DFT results

crystal & symmetry & functional & volume [Å³ per atom] & expt. \\
\hline
Y6ZnSn2 & P-62m & r2SCAN & 28.4 & - \\
ScHfAl & P63/mmc & r2SCAN & 20.4 & - \\
CaPd9Sb2 & P4/mmm & r2SCAN & 16.5 & - \\
BaAu4Al4 & I4/m & r2SCAN & 21.1 & - \\
TiCu3Au4 & Pmma & r2SCAN & 15.1 & - \\
CaZnGaAl2 & I4mm & r2SCAN & 19.2 & - \\
Ba6AsSe3S2 & C2/m & r²SCAN+rVV10 & 35.2 & - \\
Tm2HgSe4 & Fd-3m & r²SCAN+rVV10 & 27.6 & - \\
C12H19N3O5 & C2 & r²SCAN+rVV10 & 8.4 & - \\
Y6P5Te & C2/m & r2SCAN & 23.9 & - \\
CsLi2(NH2)3 & Cmcm & r²SCAN+rVV10 & 10.6 & volume 11.04 Å³/atom (diffraction) \\
Ti3PN & Cmcm & r2SCAN & 12.6 & - \\
In12Ga6Ge & R-3 & r2SCAN & 24.7 & - \\
LiMn4N4 & I4/m & r2SCAN & 10.4 & - \\
Tl2CuCl3F & Cmmm & r2SCAN & 23.0 & - \\
Ti3Rh2Sn3 & P-62m & r2SCAN & 17.8 & - \\